Computed values

| Formula | Symmetry | Method | Volume [Å³/atom] | lab value |
|---|---|---|---|---|
| B2 RuGa | Pm-3m | optB88-vdW | 14.1 | volume 13.64 Å³/atom (diffraction) |